First-principles data

CuI [Fm-3m] by PBE+D3(BJ) => energy of formation -0.1 eV per atom [measured: CuI (marshite, F-43m): formation enthalpy -67.8 kJ/mol (298 K)]
orthorhombic InSc6N7 [Immm, no. 71], -4.5% [010] uniaxial strain by DFT-PBE => volume 12 Å³ per atom
orthorhombic Tl2ClI [Amm2, no. 38] by rev-vdW-DF2 => volume 36 Å³ per atom
cubic FeMnY2O6 [Fm-3m, no. 225] by DFT-PBE => volume 11 Å³ per atom
trigonal ZnPb3Se4 [P3m1, no. 156] by PET-OMAD-S (machine-learned potential) => volume 33 Å³ per atom
hexagonal Zn3S2Se [P63mc, no. 186] by DFT-PBEsol => energy relative to the P3m1 order with 33% unlike pairs 0.021 meV/atom
cubic cesium hexafluoroaluminate [Fm-3m, no. 225] by DFT-PBE => volume 21 Å³ per atom [measured: volume 20.26 Å³/atom (diffraction)]
trigonal Ti2SSe3 [P-3m1, no. 164], ordered P-3m1 structure with 12% unlike-atom pairs by PBE+D3(BJ) => energy of formation -1.2 eV per atom
CsCl-type cesium fluoride by GW (G0W0 from LDA) => calculated band gap 9.2 eV [measured: CsF (Fm-3m): band gap 10.0 eV]
Ca2SnGeF8 [P4mm], at 1 GPa by hybrid DFT (HSE06) => calculated band gap 4.7 eV
tetragonal Pt2NiRu [P4/mmm, no. 123] by RPBE => volume 15 Å³ per atom
alpha-thallium by WC => density of states within about 0.2 eV of the Fermi level 0.410 states/eV per atom, Drude plasma energy (mean over directions) 7.751 eV, Drude plasma energy (in the basal plane) 7.250 eV, Drude plasma energy (along c) 8.667 eV, resistivity times mean free path, ρλ (mean over directions) 10.86 10⁻¹⁶ Ω m², resistivity times mean free path, ρλ (in the basal plane) 12.43 10⁻¹⁶ Ω m²
hexagonal TiHfN2 [P-6m2, no. 187] by SevenNet-l3i5 (machine-learned potential) => lowest optical phonon at the zone centre (negative if imaginary) 163.7 cm⁻¹
K4FeO3 [C2/m] by PBE+U => energy of formation -1.4 eV per atom
anatase (titanium dioxide) by revPBE => calculated smallest direct gap 2.378 eV [measured: smallest direct gap 3.5 eV (anatase)]
SnTi3S8 [P-4], on the lattice of SnTi3Se8 by r²SCANh => calculated smallest direct gap 2.456 eV
cubic LiNa3I4 [P-43m, no. 215] by DFT (r2SCAN) => volume 41 Å³ per atom
NiAs-type palladium antimonide, at 2 gigapascals by DFT-PBEsol => change in volume -1.564 %
monoclinic In4YN5 [C2/m, no. 12] by MACE-MPA-0 (machine-learned potential) => lowest optical phonon at the zone centre (negative if imaginary) 94.06 cm⁻¹
In2NP [P3m1] by DFT (r2SCAN) => lowest optical phonon at the zone centre (negative if imaginary) 61.96 cm⁻¹
trigonal NbSi2C3 [P3m1, no. 156] by vdW-DF2 => density of states within about 0.2 eV of the Fermi level 0.364 states/eV per atom
tetragonal NiPt2Fe [P4/mmm, no. 123], at 1.5 gigapascals by DFT-PBE => density of states within about 0.2 eV of the Fermi level 0.844 states/eV per atom, mean Fermi velocity 3.439 10⁵ m/s, spin polarisation near the Fermi level -55.31 %, largest spin moment on one atom 3.167 μB, Drude plasma energy (mean over directions) 5.938 eV, Drude plasma energy (in the basal plane) 6.074 eV
rhombohedral HfAl2BaO6 [R32, no. 155], at 3 gigapascals by DFT-PBE => change in volume -1.846 %
CoPdGeSi [Pm] by DFT (LDA) => volume 13 Å³ per atom
orthorhombic CoRu3 [Imm2, no. 44], +3% [010] uniaxial strain by DFT-PBEsol => volume 13 Å³ per atom
BaHfS3 [P4mm] by PET-OMAD-S+D3(BJ) (machine-learned potential) => elastic constant C44 34.86 GPa, Poisson's ratio (Hill average) 0.259, longitudinal speed of sound in a polycrystal 5.036 km/s, transverse speed of sound in a polycrystal 2.870 km/s, elastic Debye temperature 331.5 K
rhombohedral CrPd3Rb2O6 [R-3m, no. 166] by PBE+U => volume 18 Å³ per atom
rock-salt lanthanum monoselenide by DFT-PBEsol => lattice constant a 6.020 Å, density 6.632 g/cm³, mean distance to the nearest neighbour 3.010 Å [measured: a = 6.063 Å (X-ray diffraction)]
rhombohedral Cd4S3Se [R-3m, no. 166] by DFT-PBEsol => volume 20 Å³ per atom
rhombohedral Ga2In2P3As [R3m, no. 160], (0001) biaxial strain, ε = -3% by DFT-PBEsol => lattice constant a 3.911 Å, lattice constant c 40.46 Å, density 4.991 g/cm³, mean distance to the nearest neighbour 2.407 Å, shortest distance from As to its first shell of neighbours 2.428 Å, longest distance from As to its first shell of neighbours 2.527 Å
HfTa2Nb4N7 [Cm], +0.5% biaxial strain in the (001) plane by DFT-PBE => lattice constant a 10.42 Å, lattice constant b 3.119 Å, lattice constant c 9.547 Å, density 10.87 g/cm³, mean distance to the nearest neighbour 2.188 Å, shortest distance from Ta to its first shell of neighbours 2.117 Å
WTi2VO8 [Pm] by DFT-PBEsol => volume 10 Å³ per atom